Computed values

In the lab, bulk TaN (ε, hexagonal, P-62m) shows a band gap of 0 eV (a metal, no gap). At the GGA-PBEsol level, the (10-10) surface of TaN (space group P-62m) (7.5 Å film) shows a computed band gap of 0.00 eV. At the r2SCAN+rVV10 level, Pd2Cr2C(10-11) (space group No. 166) (9.6 Å thick) (remark: doubtful: it includes the strain energy of another functional's geometry) shows a surface energy of 1.86 J/m2. According to HISS, Pd5Pt4Ge4 (space group No. 87) has a density of states within about 0.4 eV of the Fermi level of 0.225 states/eV per atom. At the TASK level, a sheet of MoSTe (space group Imm2) (2 layers) shows an electron affinity of 3.75 eV. Experiment gives MgGeO3 (C2/c) a volume of 10.88 Å³/atom (293 K, diffraction). At the HSE06+D3 level, MgGeO3 (space group No. 11) shows a volume of 12.1 Å³/atom. According to vdW-DF-cx, Ni_Pt in FeSi-type AlPt (sublattice concentration 1/32) (remark: doubtful) has a density of states within about 0.4 eV of the Fermi level of 0.204 states/eV per atom. At the HSE06 level, rock-salt RaO(110) (16.0 Å thick) shows an ionization energy of 3.10 eV. According to LDA, Ne_i^0 in PtSe (space group No. 84) (supercell of 32 atoms, under selenium-rich conditions) (remark: doubtful: it includes the strain energy of another functional's geometry) has a defect formation energy of 2.26 eV. At the TM level, LiKS(100) (space group No. 129) (8.5 Å thick) (remark: doubtful: it includes the strain energy of another functional's geometry) shows a surface energy of 0.52 J/m2. According to HSE12s, YbCsS2(11-20) (space group No. 166) (4.0 Å thick) (remark: 4f levels left out) has a computed band gap of 3.87 eV. According to rVV10, a 2D form of TaZrHf2S8 (space group No. 12) (thickness 1 layer) has a work function of 5.36 eV. According to PET-OMat-S (machine-learned potential), Ga4NP3(11-20) (space group No. 156) (7.4 Å thick) has a surface energy of 0.41 J/m2. According to GGA-PBEsol, Pt3PdLu4Si4 (space group No. 5) (remark: doubtful: it relaxed to a cell whose proportions differ from the given one's by over 8%) has an energy of formation of -1.07 eV/atom. At the HSE06 level, Fe7Co (space group P-6m2) (remark: doubtful: the cells may be in different spin or electronic states, so their differences needn't come from the stated change) shows a density of states within about 0.4 eV of the Fermi level of 0.803 states/eV per atom. At the r²SCAN level, Ga6Co5(001) (space group No. 71) (18.0 Å thick) shows a mean distance to the nearest neighbour of 2.415 Å, a distance between the film's outermost nuclei of 16.41 Å and a shortest distance between two atoms of 2.359 Å. According to HISS, FeCoPtNi (space group I-4m2) has a largest spin moment on one atom of 3.478 μB. According to sX-LDA, a 2D form of Sc2Se3 (space group No. 166) (2-layer) has an electron affinity of 5.06 eV. At the HSE06 level, NbTa2Hf2C5 (space group No. 139) shows a density of states within about 0.4 eV of the Fermi level of 0.243 states/eV per atom. At the MACE-MPA-0 (machine-learned potential) level, YLaO4(010) (space group No. 8) (5.9 Å thick) shows a surface energy of 1.07 J/m2. At the HSE06 level, Au5MgSr(100) (space group No. 119) (3.6 Å thick) (remark: doubtful) shows a density of states within about 0.2 eV of the Fermi level of 0.330 states/eV per atom. According to HISS, GaRbCs2F6(110) (space group No. 225) (12.9 Å thick) has an electron affinity of 1.30 eV. At the GGA-PBEsol level, a neutral Pt interstitial in MgSc2Pt2 (space group P4/mbm) (30-atom cell) shows a density of states within about 0.4 eV of the Fermi level of 0.642 states/eV per atom. At the r²SCAN level, Li_i^0 in HgCd6Se7 (space group No. 160) (42-atom supercell, referenced to the pure elements) shows a defect formation energy of -0.64 eV. At the r²SCAN level, CuAcF6(11-20) (space group No. 166) (3.6 Å thick) shows a surface energy of 0.51 J/m2. According to r²SCAN, Ag_Ru (site 2 of 3) in Ni3Ru5 (space group No. 187) (5% Ag-doped) has a lattice constant a of 2.664 Å, a lattice constant c of 16.46 Å, a mean distance from the doped site to its 12 nearest neighbours of 2.663 Å and a change in volume per atom of 0.768 %. According to PBEsol+SOC, Zn_Si (site 2 of 2) in 4H-SiC (sublattice concentration 1/16) (remark: doubtful: the moment doesn't fit the electron count, so bands are partly filled on this k-mesh) has a net spin moment of the cell of 0.533 μB, a largest spin moment on one atom of 0.052 μB and a largest orbital moment on one atom, in size of 0.001 μB. According to r²SCAN, V_Sc^0 in IrSc3Y3Te2 (space group No. 157) (27-atom supercell, referenced to the pure elements) has a defect formation energy of 1.43 eV. Experiment gives undoped Ru2SrO6 (P-31m) a band gap of 0.4 eV (single crystal, 10 K, Ru L3 RIXS). At the HSE06 level, Fe_Ru in Ru2SrO6 (space group No. 162) (sublattice concentration 1/6) shows a computed widest gap near the Fermi level of 1.835 eV, a computed gap between filled and empty levels of 1.835 eV, a net spin moment of the cell of 0.000 μB and a largest spin moment on one atom of 2.685 μB. According to r2SCAN+rVV10, Au_Co in GaCo2Fe (space group No. 225) (sublattice concentration 1/16) has a density of states within about 0.4 eV of the Fermi level of 0.327 states/eV per atom, a spin polarisation near the Fermi level of 4.01 %, a net spin moment of the cell of 42.26 μB and a largest spin moment on one atom of 3.014 μB. At the HSE06 level, a thin film exposing the (100) face of SnAgNi2 (approximately 9 Å in thickness, {0001}-oriented with respect to the parent hexagonal axes) shows a density of states within about 0.2 eV of the Fermi level of 0.441 states/eV per atom. According to GGA-PBEsol, Hf3Si(110) (space group No. 82) (7.6 Å thick) has a density of states within about 0.2 eV of the Fermi level of 1.042 states/eV per atom. At the r²SCAN level, Hg_Zn in Zn2PdPt5 (space group No. 55) (sublattice concentration 1/8) shows a substitution energy of 1.53 eV.